Simulation summary

When the (210) surface of LaPt2Zn4 (P42/mnm) is calculated with r²SCAN, the work function φ is 3.4 eV.
When ilmenite LN is calculated with r²SCAN, the atomic volume is 11 A^3/atom. Experimentally, it has a volume of 11.26 Å³/atom (diffraction).
When MgSbF₅ (Pnma) is calculated with HSE, the atomic volume is 15 A^3/atom.
We ran r²SCAN on PaInO₄(101) surface (I4₁/amd) (remark: perhaps lowered by a distortion) and found that its surface energy is 1.2 J m-2.
We ran r²SCAN+rVV10 on Sc4Al2N (Cmmm) and found that its ρ is 3.30 g/cc, its cohesive energy (E_coh) is 5.10 eV/atom and its DOS(EF) is 0.644 per eV per atom.
When Ga₄CdP₄S (R3m) is calculated with r²SCAN+rVV10, the formation energy per atom is -0.5 eV/atom.
We ran the study of a defect (r²SCAN, against HSE06's band edges) on interstitial Si in In4Sn3O12 (P-1) and found that its defect formation energy at mid-gap under the most favorable growth conditions is -3.11 eV and its ΔEf of the interstitial (EF at mid-gap, μ of the pure element) is -6.69 eV.
When NiBaGe(001) surface (Pnma) is calculated with RPA, on RPBE's structures, the E_ads(H) from the RPA is -0.26 eV, the adsorption energy of CO in the random phase approximation is -0.24 eV and the adsorption energy difference (H minus CO) in the random phase approximation is -0.02 eV.
We ran GW (G0W0@r²SCAN) on Ga₂ZnGeN₄ (I4̄2m) (start: r²SCAN) and found that its calculated Eg is 3.2 eV. Experimentally, Ga2ZnGeN4 (alloy, P63mc) has a band gap of 3.02 eV.
We ran r²SCAN+D4 on monoclinic As2Se3 (P21/c) and found that its atomic volume is 27 A^3/atom. In experiments on it, the volume is 25.93 Å³/atom (diffraction).
We ran r²SCAN on MoHfN (P4/nmm) and found that its net magnetic moment μ is 0.0 μ_B/atom.
We ran r²SCAN on Ni₂Ti₄O(111) surface (Fd3̄m) and found that its surface energy is 2.3 J m-2.